With PBEsol, we obtain for ordered Cd0.8Mg0.2Se0.4Te0.6 [Imm2] a conduction-band effective mass of 0.08 m0.
With rMS-RPBEl, we obtain for HfZrZnIn [I4/mmm] (at 15 gigapascals) a V/N of 17.6 Å³/atom.
With PBEsol, we obtain for Ca2MgN2 [C2/m] (+0.5% biaxial strain in the (001) plane) a lowest zone-center optical phonon frequency (negative if imaginary) of 147.3 1/cm.
With MACE-MPA-0 (machine-learned potential), we obtain for MoSi5Ge6 [P3m1] (remark: without LO-TO splitting) a maximum zone-center phonon frequency (no LO-TO splitting) of 335 1/cm.
With r2SCAN, we obtain for Mo2RuNi [P4/mmm] a cell parameter a of 3.795 Å, a unit-cell edge length c of 3.821 Å, a crystal density of 10.61 g/cc and a mean nearest-neighbour distance of 2.683 Å.
Calculations on Fe4SbAs [Imma] with HSE03 yield a N(E) within ~0.4 eV of EF of 0.371 states/eV per atom, a spin polarization ratio near the Fermi energy of -28.31 %, a largest local spin magnetic moment μ_spin of 3.230 Bohr magnetons and an alloy formation enthalpy from the P4/nmm parent compounds Fe2As and Fe2Sb of 30.91 meV atom⁻¹.
With GFN1-xTB (tight binding), we obtain for ordered Sn0.0625Ge0.75Si0.1875 [P3m1] (biaxial ε∥ = -1.5%, (0001) plane) an E_strain of 4.842 meV atom⁻¹ and an average in-plane normal stress (+ tensile, − compressive) of -2.136 GPa.
With LDA, we obtain for BaIrNiCu [R3m] (under biaxial strain of +1.6% in the (0001) plane, other dimensions fixed) a N(E) within ~0.2 eV of EF of 0.828 states/eV per atom, a Fermi velocity averaged over the Fermi surface of 2.112 10⁵ m/s, an E_strain of 10.50 meV atom⁻¹ and an average in-plane normal stress (+ tensile, − compressive) of 5.145 GPa.
With PBEsol, we obtain for ordered AlP0.6As0.4 [R3m] a lowest zone-center optical phonon frequency (negative if imaginary) of 58.09 1/cm.
With HSE06, we obtain for ilmenite NiTiO3 [R-3] (+1.5% uniaxial strain along [1-100]) (remark: not the ground state; without LO-TO splitting) a maximum zone-center phonon frequency (no LO-TO splitting) of 718 1/cm. Experiment gives unstrained NiTiO3 (R-3) a highest zone-centre phonon of 705 cm⁻¹ (powder, Raman spectroscopy).
Calculations on NiAuSn [I4/mmm] (-0.75% [100] uniaxial strain) with LDA (VWN) yield a theoretical bandgap energy of 0.00 eV.
With TM, we obtain for NbRuRhCu [Pmmm] a V/N of 13.9 Å³/atom.
With LAK, we obtain for ordered Rb0.5Li0.5TlBr0.5Cl1.5 [Pm] (remark: doubtful: it includes the strain energy of another functional's geometry) a ΔEf of -1.69 eV/atom.
With OFR2, we obtain for A15 Nb3Ge [Pm-3n] a V/N of 16.8 Å³/atom. In the lab, Nb3Ge (Pm-3n) shows a volume of 17.25 Å³/atom (diffraction).
Calculations on LaInC [P4/nmm] with r²SCAN+rVV10 yield a V/N of 24.0 Å³/atom.
Calculations on AgCuSi [F-43m] with PBEsol yield an elastic stiffness c44 of 34.13 GPa, a direction-averaged ωp of 8.742 eV, a bulk resistivity × MFP, directional mean of 7.179 10⁻¹⁶ Ω m², a Hill-averaged Poisson ratio of 0.381, a longitudinal acoustic velocity (polycrystalline average) of 4.720 km/s and a transverse sound velocity vt of the polycrystalline aggregate of 2.072 km/s.